DFT results

formula	space group	functional	remark	energy of formation [eV/atom]	lab value
hafnium titanium nitride (Hf₃Ti₅N₈)	P4/mmm, #123	SevenNet-l3i5 (machine-learned potential)	-	-1.75	-
rock-salt ZrN	Fm-3m	DFT-PBEsol	-	-1.97	formation enthalpy -365.5 kJ/mol (B1)
vanadium platinum telluride (VPt₃Te₈)	P2/m, #10	DFT-PBE	doubtful: it includes the strain energy of another functional's geometry	-0.33	-
RbO	F-43m	DFT-PBEsol	-	-0.26	Rb2O2 (Immm): formation enthalpy -472 kJ/mol, or -1.223 eV/atom (298 K)
3C-SiC	-	DFT-PBE	doubtful: it includes the strain energy of another functional's geometry	-0.27	formation enthalpy -66.9 kJ/mol (cubic, 298 K)
aluminum indium nitride (Al₂InN₃)	P3̄m1, #164	DFT (LDA)	-	-0.98	-
Nb-W-Co-Cu compound Nb₃W₃Co₆Cu	Cm, #8	DFT-PBEsol	-	-0.10	-
Ge₂Ti₂Te₅	P3̄m1, #164	rev-vdW-DF2	-	-0.35	-
In₂SeS	P3̄m1, #164	MACE-MPA-0+D3(BJ) (machine-learned potential)	-	-0.55	-
magnesium cobalt phosphide (Mg₅Co₉P₇)	P6̄, #174	DFT (r2SCAN)	doubtful: it includes the strain energy of another functional's geometry	-0.54	-
CsCl-type FeTi	-	DFT-PBE	-	-0.41	formation enthalpy -45 kJ/mol (at 298 K, by solution calorimetry)
InBN₂	R3, #146	DFT (LDA)	doubtful: it includes the strain energy of another functional's geometry	-0.37	-